Simulation summary

Task: estimate the DFT-PBEsol result for Ta3NbCr8 in P-4m2.
Answer: energy of formation -0.10 eV per atom

Q: What does PET-OMAD-S (machine-learned potential) give for TiSn in P63/mmc?
A: The energy of formation is -0.17 eV per atom.

Task: estimate the MACE-MPA-0 (machine-learned potential) result for TiNb5Sb2 in P-4m2.
Answer: energy of formation -0.33 eV per atom

Task: estimate the DFT (LDA) result for GaB4As3PSb in P1 (remark: doubtful: it includes the strain energy of another functional's geometry).
Answer: energy of formation 0.01 eV per atom

Q: What does PET-MAD-S 1.6 (machine-learned potential) give for Ga2AlN2P in Imm2?
A: The energy of formation is -0.63 eV per atom.

Task: estimate the MS1 result for Si2N2O in Cmc21.
Answer: energy of formation -1.69 eV per atom
When it is measured, the formation enthalpy is -888 kJ/mol (powder, 298.15 K, Knudsen-cell mass spectrometry).

Q: What does hybrid DFT (HSE06) give for BaYSe2F in P4/mmm (remark: doubtful: it includes the strain energy of another functional's geometry)?
A: The energy of formation is -2.79 eV per atom.

Q: What does DFT (r2SCAN) give for CdGa2Te2Se2 in C2?
A: The energy of formation is -0.60 eV per atom.

Q: What does SevenNet-0 (machine-learned potential) give for SrMgAl3 in I-4m2?
A: The energy of formation is -0.19 eV per atom.

Q: What does r²SCAN+rVV10 give for Hf3S4Se2 in Cm?
A: The energy of formation is -1.77 eV per atom.

Q: What does MACE-MPA-0 (machine-learned potential) give for Cs2NaAsCl6 in Fm-3m?
A: The energy of formation is -1.59 eV per atom.

Q: What does DFT-PBEsol give for RbMg4P2Bi in P4/mmm?
A: The energy of formation is -0.48 eV per atom.

Q: What does hybrid DFT (HSE06) give for Li3PS4 in P-43m?
A: The energy of formation is -1.05 eV per atom.

Task: estimate the DFT (LDA) result for Sc2CdSi2 in P4/mbm.
Answer: energy of formation -0.73 eV per atom

Task: estimate the AM05 result for Na2SnF6 in P-31m (remark: doubtful: it includes the strain energy of another functional's geometry).
Answer: energy of formation -2.66 eV per atom

Q: What does r²SCAN+D3(BJ)-ATM give for Fr3OI in P63/mmc (remark: doubtful: it includes the strain energy of another functional's geometry)?
A: The energy of formation is -1.49 eV per atom.

Q: What does DFT-PBEsol give for Ti2MoNi in P4/mmm?
A: The energy of formation is -0.29 eV per atom.

Task: estimate the hybrid DFT (HSE06) result for BaPt3 in R-3m.
Answer: energy of formation -0.73 eV per atom

Task: estimate the PET-OMat-S (machine-learned potential) result for ZnInAlS4 in I-4.
Answer: energy of formation -0.84 eV per atom

Q: What does RPA@r²SCAN give for CuSiSbS in R3m?
A: The energy of formation is -0.27 eV per atom.

Task: estimate the vdW-DF2 result for BeZnTe2 in Pmn21.
Answer: energy of formation -0.43 eV per atom

Q: What does optB88-vdW give for LaPt4Ag in F-43m?
A: The energy of formation is -0.76 eV per atom.

Task: estimate the DFT (r2SCAN) result for FeInF6 in R-3 (remark: not the ground state).
Answer: energy of formation -2.70 eV per atom

Q: What does BLYP give for HfTiCN in I41md (remark: doubtful: it includes the strain energy of another functional's geometry)?
A: The energy of formation is -1.50 eV per atom.

Q: What does DFT (r2SCAN) give for Ti6N in P-31m?
A: The energy of formation is -0.62 eV per atom.

Task: estimate the DFT-PBEsol result for TiCoAl2 in P4/mmm.
Answer: energy of formation -0.50 eV per atom

Q: What does PET-OMat-S (machine-learned potential) give for TiNbNi2Zn2 in P-3m1?
A: The energy of formation is -0.27 eV per atom.

Task: estimate the DFT-PBEsol result for InGaAl2Sb4 in Pmm2.
Answer: energy of formation -0.10 eV per atom

Q: What does DFT (r2SCAN) give for La2MnCo3Ge4 in C222?
A: The energy of formation is -0.53 eV per atom.

Task: estimate the rVV10 result for Hf4PtS6Se4 in P3m1.
Answer: energy of formation -1.31 eV per atom

Q: What does DFT (LDA) give for HfCo2Si2 in I4/mmm (remark: doubtful: it includes the strain energy of another functional's geometry)?
A: The energy of formation is -0.86 eV per atom.

Task: estimate the mBEEF result for YPtAs in P63mc.
Answer: energy of formation -1.41 eV per atom